First-principles data

FeNi2Ge3 (Pnma); DFT-PBEsol; incompressibility: 158 GPa
Mn2C (Pnnm); PBEsol+DMFT at 600 K with a fixed double counting; percentage of magnetic-ion-derived states at the poorer edge of the DMFT gap Eg, reported as 0 if Eg is zero or set by a wide band: 0.00 %
NaNbO3 (C2/c); DFT-r2SCAN; average volume per atom: 14 Å^3/atom [lab value: NaNbO3 (Pbcm): volume = 11.88 Å³/atom (diffraction)]
BaSO4 (P42/mcm); DFT-HSE06; calculated energy band gap: 6.1 eV